orthorhombic Fe₄CdB₄Pb (#65) / r2SCAN (remark: doubtful: it includes the strain energy of another functional's geometry) / heat of formation: 0.13 eV atom⁻¹
tetragonal AlScN₂ (#123) / PW91 / volume: 10.1 Å³ per atom
Cd4Sn2SiGeO12 (R3), on the lattice of Zn4Sn2SiGeO12 / PBE / avg. NN distance r_NN: 1.908 Å / mean bond length between the Cd site and its 3 nearest neighbours: 2.130 Å
cadmium iodide, two-dimensional (2D) nanosheet / r2SCAN (remark: without LO-TO splitting) / highest Γ-point phonon frequency: 168 cm^-1
KCuO (I4/mmm) / PET-OMAD-S (machine-learned potential) / Hill shear modulus: 16.85 GPa / E_Hill: 43.47 GPa / C11: 65.64 GPa / C12: 31.69 GPa / C13: 15.12 GPa / C33: 59.01 GPa
α-silicon nitride / PBEsol (remark: without LO-TO splitting) / highest Γ-point phonon frequency: 1014 cm^-1; vs observed: highest zone-centre phonon = 1034 cm⁻¹ (powder, Raman spectroscopy at room temperature)
monoclinic Cd₈Se₃Te₅ (#6), Pm-ordered, unlike-pair fraction 50% / r2SCAN / density: 5.621 g/cm³ / avg. NN distance r_NN: 2.728 Å / lattice parameter a: 7.832 Å / unit-cell parameter b: 4.532 Å / unit-cell parameter c: 15.00 Å / β angle of the conventional unit cell: 100.2 deg
orthorhombic Si₅CGe₄ (#44), biaxially strained by +0.5% in the (001) plane / PBEsol / longest center-to-vertex distance in the Si coordination polyhedron: 2.380 Å / perpendicular strain ε_⊥ along the (001) normal: -0.400 %
CrB-type molybdenum monoboride, 5 GPa / revPBE / D(E) averaged from about 0.2 eV below to about 0.2 eV above E_F: 0.440 states/eV per atom / mean Fermi velocity ⟨v_F⟩: 5.839 10⁵ m/s
TiMo3CN3 (P3m1) / PBEsol / volume: 9.8 Å³ per atom
rhombohedral InCdScO₄ (#160) / PBE / lattice parameter a: 3.495 Å / unit-cell parameter c: 28.26 Å / density: 5.600 g/cm³ / avg. NN distance r_NN: 2.137 Å / minimum first-shell coordination distance d_min of Sc: 2.019 Å / longest center-to-vertex distance in the Sc coordination polyhedron: 2.152 Å
orthorhombic SnHf (#62) / PET-MAD-S 1.6 (machine-learned potential) / volume: 22.4 Å³ per atom; vs observed: SnHf (P213): volume = 21.88 Å³/atom (diffraction)